MgH2TeO5 [C2/c, #15] by PBEsol => density 3.654 g/cm³, mean distance to the nearest neighbour 1.552 Å, lattice constant a 7.061 Å, lattice constant b 8.620 Å, lattice constant c 7.719 Å, β of the conventional cell 115.2 °
MnFeCr4S8 [F-43m], -2% uniaxial strain along [110] by PBEsol (remark: not the ground state) => density 3.980 g/cm³, mean distance to the nearest neighbour 2.315 Å, shortest distance from Mn to its first shell of neighbours 2.307 Å, longest distance from Mn to its first shell of neighbours 2.314 Å, mean transverse strain 0.644 %
Sc3BTl [Pm-3m, #221] by PBEsol => density 5.862 g/cm³, mean distance to the nearest neighbour 2.506 Å, lattice constant a 4.629 Å, mean distance from the Tl site to its 12 nearest neighbours 3.273 Å; vs experiment: a = 4.52 Å (antiperovskite)
fcc nickel by PBEsol (remark: doubtful) => density 9.383 g/cm³; vs experiment: density 8.8 g/cm³ (fcc, 298 K)
HfVN2 [P-6m2] by LDA => density 11.07 g/cm³, mean distance to the nearest neighbour 2.105 Å, lattice constant a 2.911 Å, lattice constant c 5.265 Å, mean distance from the V site to its 6 nearest neighbours 2.074 Å
ordered GaP0.5As0.5 [R3m, #160] by LDA => density 4.906 g/cm³, mean distance to the nearest neighbour 2.363 Å, lattice constant a 3.888 Å, lattice constant c 38.06 Å, mean distance from the Ga site to its 4 nearest neighbours 2.381 Å
ordered Al1.5Ga0.5O3 [R32, #155] by PBEsol => density 4.623 g/cm³, mean distance to the nearest neighbour 1.880 Å, lattice constant a 4.834 Å, lattice constant c 26.27 Å
HfTiGe2O8 [C222, #21] by PBEsol => density 5.931 g/cm³, mean distance to the nearest neighbour 1.917 Å, lattice constant a 5.308 Å, lattice constant b 9.921 Å, lattice constant c 5.313 Å, mean distance from the Ge site to its 6 nearest neighbours 1.912 Å
Y2Fe2AlSb [Amm2] by PBEsol => density 6.291 g/cm³, mean distance to the nearest neighbour 2.649 Å, lattice constant a 5.562 Å, lattice constant b 3.914 Å, lattice constant c 10.63 Å, mean distance from the Fe site to its 5 nearest neighbours 2.529 Å
CrFe3 [C2/m, #12] by PBE => density 8.273 g/cm³, mean distance to the nearest neighbour 2.432 Å, lattice constant a 4.430 Å, lattice constant b 2.432 Å, lattice constant c 8.252 Å, β of the conventional cell 97.58 °
Na2Hf3Cl8 [R-3m, #166] by PBE => density 4.871 g/cm³, mean distance to the nearest neighbour 2.633 Å, lattice constant a 6.746 Å, lattice constant c 22.45 Å, mean distance from the Hf site to its 6 nearest neighbours 2.608 Å
sodium hexafluorogallate (Na3GaF6) [Fm-3m, #225] by r²SCAN => density 3.247 g/cm³, mean distance to the nearest neighbour 2.099 Å, lattice constant a 8.026 Å, mean distance from the Ga site to its 6 nearest neighbours 1.883 Å
Al2Ga2SbBi3 [Pm] by PBEsol => density 7.383 g/cm³, mean distance to the nearest neighbour 2.836 Å, lattice constant a 5.537 Å, lattice constant b 4.366 Å, lattice constant c 8.766 Å, β of the conventional cell 90.66 °
RbNiI3 [P63/mmc] by PBE => density 4.560 g/cm³, mean distance to the nearest neighbour 3.017 Å, lattice constant a 8.055 Å, lattice constant c 6.804 Å, mean distance from the I site to its 2 nearest neighbours 2.764 Å
PdPtGe2 [Pmc2_1, #26] by PBEsol => density 11.58 g/cm³, mean distance to the nearest neighbour 2.485 Å, lattice constant a 3.644 Å, lattice constant b 6.138 Å, lattice constant c 5.728 Å, shortest distance from Pt to another atom 2.476 Å
WVS2Se2 [P-6m2, #187] by PBE+D3(BJ) => density 6.923 g/cm³, mean distance to the nearest neighbour 2.439 Å, lattice constant a 3.207 Å, lattice constant c 12.30 Å, mean distance from the V site to its 6 nearest neighbours 2.460 Å
Na2NiO2 [I4/mmm] by PBEsol (remark: not the ground state) => density 3.264 g/cm³, mean distance to the nearest neighbour 1.960 Å, lattice constant a 3.412 Å, lattice constant c 11.95 Å, mean distance from the Na site to its 5 nearest neighbours 2.410 Å
ordered Hf0.5Ti0.5 [Pm-3m, #221] by PBEsol => density 9.951 g/cm³, mean distance to the nearest neighbour 2.906 Å, lattice constant a 3.355 Å, shortest distance from Ti to another atom 2.906 Å
TaNb [Cmmm] by LDA => density 13.25 g/cm³, mean distance to the nearest neighbour 2.809 Å, lattice constant a 3.239 Å, lattice constant b 4.618 Å, lattice constant c 4.590 Å, mean distance from the Nb site to its 8 nearest neighbours 2.815 Å
caesium hexafluorogermanate (Cs2GeF6) [Fm-3m, #225] by r²SCAN => density 4.144 g/cm³, mean distance to the nearest neighbour 2.118 Å, lattice constant a 8.984 Å, mean distance from the Ge site to its 6 nearest neighbours 1.807 Å; vs experiment: density 4.1 g/cm³ (I1_1), a = 8.99 Å (K2PtCl6 type)
PbCdSiTe4 [R3m] by PBEsol => density 7.282 g/cm³, mean distance to the nearest neighbour 2.925 Å, lattice constant a 4.219 Å, lattice constant c 38.09 Å, mean distance from the Si site to its 6 nearest neighbours 2.863 Å
Ga2H3P3O9 [P6_3/m, #176] by PBE => density 2.999 g/cm³, mean distance to the nearest neighbour 1.538 Å, lattice constant a 8.120 Å, lattice constant c 7.356 Å, mean distance from the Ga site to its 6 nearest neighbours 1.999 Å; vs experiment: a = 7.914, c = 7.241 Å (diffraction)
Sn3S4Se2 [C2/m, #12], C2/m-ordered, unlike-pair fraction 44% by PBE+D3(BJ) => density 5.049 g/cm³, mean distance to the nearest neighbour 2.608 Å, lattice constant a 13.41 Å, lattice constant b 3.723 Å, lattice constant c 8.711 Å, β of the conventional cell 103.7 °
SiS2 [P63/mmc] by PBE+D3(BJ) => density 2.921 g/cm³, mean distance to the nearest neighbour 2.356 Å, lattice constant a 3.210 Å, lattice constant c 11.74 Å, shortest distance from Si to another atom 2.356 Å; vs experiment: SiS2 (orthorhombic, Ibam): density 2.02 g/cm³
LiCaPb2 [F-43m, #216] by PBEsol => density 6.954 g/cm³, mean distance to the nearest neighbour 3.295 Å, lattice constant a 7.610 Å, mean distance from the Pb site to its 8 nearest neighbours 3.295 Å
GaMn [Pm-3m, #221] by PBEsol (remark: not the ground state) => density 7.811 g/cm³, mean distance to the nearest neighbour 2.582 Å, lattice constant a 2.981 Å, mean distance from the Ga site to its 8 nearest neighbours 2.582 Å
Hf2VTiO8 [C222, #21] by PBEsol => density 6.491 g/cm³, mean distance to the nearest neighbour 1.954 Å, lattice constant a 5.462 Å, lattice constant b 10.00 Å, lattice constant c 5.465 Å, mean distance from the V site to its 6 nearest neighbours 1.939 Å
NbWCN [Pmn2_1, #31] by LDA => density 12.17 g/cm³, mean distance to the nearest neighbour 2.170 Å
delta′-NbN [P63/mmc], started as P63/mmc by PBEsol => density 8.516 g/cm³, mean distance to the nearest neighbour 2.193 Å, lattice constant a 2.958 Å, lattice constant c 5.504 Å, shortest distance from Nb to another atom 2.193 Å; vs experiment: a = 2.968, c = 5.549 Å (δ', anti-NiAs type, 298 K); NbN (δ, cubic, Fm-3m): density 8.3 g/cm³
orthorhombic iridium monosilicide by LDA => density 13.14 g/cm³, mean distance to the nearest neighbour 2.406 Å, lattice constant a 5.521 Å, lattice constant b 3.224 Å, lattice constant c 6.255 Å, mean distance from the Ir site to its 10 nearest neighbours 2.643 Å; vs experiment: density 13.067 g/cm³ (MnP type, X-ray density), a = 5.546 Å (powder, on the paper's own axes)
Ni6Si2Ge [P-6, #174], pressure: 20 GPa by PBEsol => density 8.784 g/cm³, mean distance to the nearest neighbour 2.288 Å, shortest distance from Ni to its first shell of neighbours 2.248 Å, change in volume -8.177 %
AgFeOTe [R3m, #160] by PBE (remark: not the ground state) => density 6.490 g/cm³, mean distance to the nearest neighbour 2.453 Å, lattice constant a 3.209 Å, lattice constant c 26.45 Å, mean distance from the Te site to its 15 nearest neighbours 3.599 Å